Computed values

zincblende CdTe, -1% biaxial strain in the (110) plane by DFT-PBEsol => electron effective mass 0.05 m_e [measured: unstrained CdTe (F-43m): electron mass = 0.11 m_e (298 K)]
cubic VZr (space group #221) by DFT (LDA) => density of states within about 0.4 eV of the Fermi level 2.015 states/eV per atom, spin polarisation near the Fermi level -2.07 %, largest spin moment on one atom 0.623 μB
normal spinel Al<sub>2</sub>MgO<sub>4</sub>, -1% uniaxial strain along [001] by LAK => electron effective mass 0.39 m_e
LaAuGe (space group P63mc), +1.5% biaxial strain in the (0001) plane, other dimensions held by DFT-PBEsol => energy relative to the unstrained cell 7.471 meV/atom, mean in-plane stress, positive in tension 3.420 GPa
trigonal SnGaSrH (space group #156), +1.6% biaxial strain in the (0001) plane by MACE-MPA-0 (machine-learned potential) => volume 22.3 Å³/atom [measured: unstrained SnGaSrH (P3m1): volume = 22.59 Å³/atom (diffraction)]
hexagonal ReC<sub>2</sub> (space group #194) by DFT-PBEsol (remark: without LO-TO splitting) => highest zone-center phonon 640 cm-1
rock-salt NbC (space group Fm-3m) by DFT-r2SCAN => density of states within about 0.2 eV of the Fermi level 0.354 states/eV per atom, mean Fermi velocity 8.416 10⁵ m/s, Drude plasma energy (mean over directions) 7.665 eV, resistivity times mean free path, ρλ (mean over directions) 7.147 10⁻¹⁶ Ω m²
trigonal AlScN<sub>2</sub> (space group #156), +2.4% biaxial strain in the (0001) plane by TPSS => calculated smallest direct gap 2.869 eV
tetragonal Bi<sub>2</sub>O<sub>2</sub>Se (space group #139), +2.25% biaxial strain in the (001) plane, other dimensions held by DFT-PBEsol => energy relative to the unstrained cell 12.40 meV/atom, mean in-plane stress, positive in tension 4.855 GPa
B2 CdSc (space group #221) by DFT-PBEsol => elastic constant C44 63.30 GPa, Drude plasma energy (mean over directions) 4.165 eV, resistivity times mean free path, ρλ (mean over directions) 11.27 10⁻¹⁶ Ω m², Poisson's ratio (Hill average) 0.295, longitudinal speed of sound in a polycrystal 4.484 km/s, transverse speed of sound in a polycrystal 2.418 km/s
inverse perovskite InTi<sub>3</sub>N by DFT-PBEsol => calculated band gap 0.00 eV
Ca3NSb (space group Pm-3m), +3.6% uniaxial strain along [001], other dimensions held by MACE-MPA-0 (machine-learned potential) => energy relative to the unstrained cell 9.516 meV/atom, uniaxial stress, positive in tension 3.490 GPa
L11 AgPt (space group #166) by EAM (force field) => lowest optical phonon at the zone centre (negative if imaginary) 76.23 cm⁻¹
fluorite CdF<sub>2</sub> (space group #225), +0.75% biaxial strain in the (001) plane by PET-OMat-S (machine-learned potential) => volume 13.9 Å³/atom [measured: unstrained CdF2 (Fm-3m): volume = 13.03 Å³/atom (diffraction)]
hexagonal InNaO<sub>2</sub> (space group #194) by DFT-PBE => volume 16.1 Å³/atom
ScAuO2 (space group P63/mmc) by DFT-HSE06 => calculated band gap 3.01 eV
tetragonal WTaMo<sub>2</sub>N<sub>2</sub> (space group #99) by DFT-PBEsol => volume 11.9 Å³/atom
wurtzite BP (space group #186) by PET-OMAD-S (machine-learned potential) => elastic Debye temperature 981.9 K [measured: BP (F-43m): Debye temperature = 950 K (calorimetric, T→0 limit from published cryogenic heat capacities)]
rock-salt BaSe (space group Fm-3m) by LDA+SOC => volume 34.1 Å³/atom [measured: volume = 35.94 Å³/atom (diffraction)]
cubic Rb<sub>2</sub>SiF<sub>6</sub> (space group #225) by GLLB-SC => electron effective mass 0.60 m_e
NaTl-type ZnLi (space group #227) by DFT-PBEsol => bulk modulus 48 GPa
trigonal Be<sub>2</sub>CaAs<sub>2</sub> (space group #164) by HSE06@PBE => calculated band gap 1.35 eV
B1 CsCl by DFT-PBEsol => volume 41.1 Å³/atom [measured: volume = 43.24 Å³/atom (diffraction)]
tetragonal Mg<sub>2</sub>LiP<sub>2</sub> (space group #139) by r²SCAN+rVV10 => volume 19.6 Å³/atom